DFT results

Calculations on Ba3 O9 Pb2 Ta1 (space group P4/mmm) (using the Ba$_3$TaTi$_2$O$_9$ cell parameters) with r2SCAN yield a density of states within about 0.4 eV of the Fermi level of 0.065 states/eV per atom. With LDA, we obtain for Hf2 Mo1 N5 Ti2 (space group Imm2) (using the Hf$_2$ZrTi$_2$N$_5$ cell parameters) a calculated band gap of 0.00 eV. With PET-OMat-S (machine-learned potential), we obtain for Au1 Cu1 Sn8 (space group C222) an energy of formation of -0.04 eV per atom. With PBEsol, we obtain for Cl1 I2 K3 (space group P-3m1) ((11-20) in-plane biaxial strain of -2.4%) (remark: without LO-TO splitting) a top optical phonon of 159 cm⁻¹. With r2SCAN, we obtain for Se2 Ta1 Te2 W1 (space group P-6m2) (remark: doubtful: it includes the strain energy of another functional's geometry) an energy of formation of -0.37 eV per atom. Calculations on Pb3HfZr2O9 (space group Cmmm) with PBE yield a calculated smallest direct gap of 2.373 eV. Calculations on Fe1 Nb1 Sb1 (space group F-43m) with PBEsol (remark: without LO-TO splitting) yield a top optical phonon of 270 cm⁻¹. When Au (P63/mmc) is measured, the volume is 17.77 Å³/atom (diffraction). With PBE, we obtain for hcp Au (space group P6$_3$/mmc) a volume of 18.0 Å³ per atom. With PBE, we obtain for Nb2 P3 Ta1 (space group Amm2) (remark: doubtful: it includes the strain energy of another functional's geometry) an energy of formation of -1.00 eV per atom. With PBE, we obtain for C40 VSi$_2$ a density of states within about 0.2 eV of the Fermi level of 0.577 states/eV per atom. Calculations on Ge1 Si1 (space group P3m1) ((0001) in-plane biaxial strain of +1.5%) with PET-OMAD-S (machine-learned potential) yield an energy relative to the unstrained cell of 5.024 meV/atom and a mean in-plane stress, positive in tension of 2.476 GPa. Calculations on In2 N7 Sc3 Y2 (space group R3m) ((0001) in-plane biaxial strain of +1%) with PBEsol yield a strain normal to the (0001) plane of -0.549 %. Calculations on InAlSb2 (space group R3m) with PBE yield a volume of 33.2 Å³ per atom. Calculations on Ag2 Ga1 Li1 (space group Fm-3m) (using the LiAg$_2$Al cell parameters) with PBEsol (remark: without LO-TO splitting) yield a top optical phonon of 354 cm⁻¹. Calculations on Ga7 In1 P8 (space group P3m1) ((0001) in-plane biaxial strain of +2%) with revPBE yield a calculated smallest direct gap of 0.846 eV. Measurements on unstrained HfS2 (P-3m1) find a highest zone-centre phonon of 338 cm⁻¹ (Raman at room temperature). With LDA, we obtain for 1T-HfS$_2$ (space group P-3m1) (-3% biaxial strain parallel to (0001), zero out-of-plane strain) (remark: without LO-TO splitting) a top optical phonon of 360 cm⁻¹. Calculations on Nb1 P2 Ta1 (space group C2) ((010) in-plane biaxial strain of -0.5%) with PBE yield a longest distance from Nb to its first shell of neighbours of 2.540 Å and a strain normal to the (010) plane of 0.463 %. In the lab, unstrained Li2SrNb2O7 (Cmcm) shows a volume of 11.74 Å³/atom (diffraction). Calculations on Ruddlesden–Popper Li$_2$SrNb$_2$O$_7$ (space group Cmcm) ((001) in-plane biaxial strain of +0.75%) with PET-OMat-S (machine-learned potential) yield a volume of 12.4 Å³ per atom. Experimentally, unstrained Sr2PdO3 (Immm) has a volume of 15.10 Å³/atom (diffraction). Calculations on Sr2PdO3 (space group Immm) (+3.6% biaxial strain in the (001) plane) with PBE yield a volume of 16.4 Å³ per atom. Calculations on Al1 N3 Sc1 Y1 (space group P3m1) with HSEsol yield a calculated smallest direct gap of 2.520 eV. With PET-OMat-S (machine-learned potential), we obtain for Co7GeSi (space group P3m1) (at 6 GPa) a volume of 10.8 Å³ per atom. Calculations on wurtzite GaN (space group P63mc) (-2.4% uniaxial strain along [1-100]) with GFN1-xTB (tight binding) yield a lowest optical phonon at the zone centre (negative if imaginary) of 97.18 cm⁻¹. Calculations on Ge4 S1 Se3 (space group Pm) (+2% biaxial strain parallel to (001), zero out-of-plane strain) with HSE06@PBE yield a calculated smallest direct gap of 1.630 eV. With PET-OMat-S (machine-learned potential), we obtain for C1 Hf1 N1 Nb1 (space group P4/mmm) a volume of 11.7 Å³ per atom.